{"compound": "cubic O3SrZr", "method": "r2SCAN", "bulk modulus [GPa]": 167, "experiment": "O3SrZr (Pnma): bulk modulus 157 GPa (powder, quoted from McKnight et al. and Knight and Bull)"}
{"compound": "ThCr2Ge2C", "space_group": "P4/mmm", "method": "r2SCAN+rVV10", "bulk modulus [GPa]": 140}
{"compound": "C2HfTi2", "space_group": "R-3m", "method": "PBEsol", "bulk modulus [GPa]": 159}
{"compound": "Mg6Rh", "space_group": "Cmcm", "method": "r2SCAN", "bulk modulus [GPa]": 53}
{"compound": "Hf3Ni4Ge2Si2", "space_group": "Immm", "method": "r2SCAN", "bulk modulus [GPa]": 180}
{"compound": "HfTe3", "space_group": "P21/m", "method": "r2SCAN+D4", "bulk modulus [GPa]": 31, "experiment": "bulk modulus 45.3 GPa (295 K, high-pressure synchrotron powder diffraction)"}
{"compound": "Al2As3In", "space_group": "Cc", "method": "r2SCAN+rVV10", "bulk modulus [GPa]": 71}
{"compound": "Cd3RuSb16Sn8Zn4", "space_group": "I-4", "method": "r2SCAN+rVV10", "bulk modulus [GPa]": 48}
{"compound": "Cl5CuK2", "space_group": "Pnma", "method": "r2SCAN+rVV10", "bulk modulus [GPa]": 25}
{"compound": "NaNi3O6", "space_group": "C2/m", "method": "r2SCAN", "bulk modulus [GPa]": 76}
{"compound": "Sc4Al2O9", "space_group": "P21/c", "method": "r2SCAN", "bulk modulus [GPa]": 155}
{"compound": "La2ZnSi", "space_group": "P21/m", "method": "r2SCAN", "bulk modulus [GPa]": 54}
{"compound": "NaBa3Ir2O9", "space_group": "P63/mmc", "method": "r2SCAN", "bulk modulus [GPa]": 91}
{"compound": "PdRh2Se4", "space_group": "C2/m", "method": "r2SCAN", "bulk modulus [GPa]": 88}
{"compound": "Y4N3", "space_group": "R-3m", "method": "r2SCAN+rVV10", "bulk modulus [GPa]": 117}
{"compound": "BaGe4O9", "space_group": "P321", "method": "r2SCAN+rVV10", "bulk modulus [GPa]": 102}